compound  symmetry  case  method  remark  result  expt.
monoclinic Ge1 O6 Si1 Zr1  #3  pressure: 5 GPa  HSE06@PBE  -  calculated bandgap 6.42 eV  -
rhombohedral Cu3 In1 O2  #166  pressure: 7.5 GPa  r²SCAN  -  D(E) averaged from about 0.2 eV below to about 0.2 eV above EF 0.112 states/eV per atom  -
trigonal B1 N3 Sc2  #164  -  PBEsol  -  volume 9.2 Å³/atom  -
monoclinic Ge1 O4 Si1  #14  +2.25% strain applied along the [001] axis  PBE+D3  -  effective mass of electrons 0.35 mₑ  -
trigonal Cd5 Mg1 S5 Se1  #156  pressure: 0.5 GPa  PBE  -  orientationally averaged effective hole mass (harmonic average) 0.442 mₑ  -
trigonal Mg1 O2 Zn1  #156  +1% biaxial strain parallel to (0001)  MACE-MPA-0 (machine-learned potential)  -  lowest zone-centre optic mode frequency (negative when imaginary) 129.9 cm-1  -
Ge3Si3N8  C2  +2.4% biaxial strain in the (010) plane, other dimensions held  PBE0@PBE  -  calculated bandgap 4.37 eV  -
rhombohedral Al1 B1 N2  #160  -  PBE  -  formation enthalpy -1.11 eV atom⁻¹  -
MgTiCo6C2  P4/mmm  +2% uniaxial strain along [100], other dimensions held  PBEsol  doubtful: the average over energy may be far from the value at the Fermi level itself, and can even change the other way  D(E) averaged from about 0.2 eV below to about 0.2 eV above EF 0.460 states/eV per atom  -
Hf3Ta3Al6C10  P-3m1  -  PBEsol  -  formation enthalpy -0.46 eV atom⁻¹  -
tetragonal O6 Pb2 Sn1 Ti1  #99  -  PBE0  -  calculated bandgap 3.65 eV  -
orthorhombic Ag6 Al1 Bi1  #25  -  PET-MAD-S 1.6 (machine-learned potential)  -  lowest zone-centre optic mode frequency (negative when imaginary) 43.52 cm-1  -
NiAl  R-3m  -  r²SCAN  -  volume 12.2 Å³/atom  NiAl (Pm-3m): volume = 11.96 Å³/atom (diffraction)
tetragonal Cu3 Ni3 Sb2  #115  -  r²SCAN  -  volume 13.4 Å³/atom  -
orthorhombic O3 Pb1 Zr1  #38  -0.75% strain applied along the [010] axis  PET-OMat-S (machine-learned potential)  -  energy relative to the unstrained structure 0.424 meV/atom; stress along the uniaxial loading direction (positive for tension) -1.240 GPa  -
W6AlSiC4  P-6m2  +1% uniaxial strain along [1-100]  PBE  -  D(E) averaged from about 0.4 eV below to about 0.4 eV above EF 0.595 states/eV per atom  -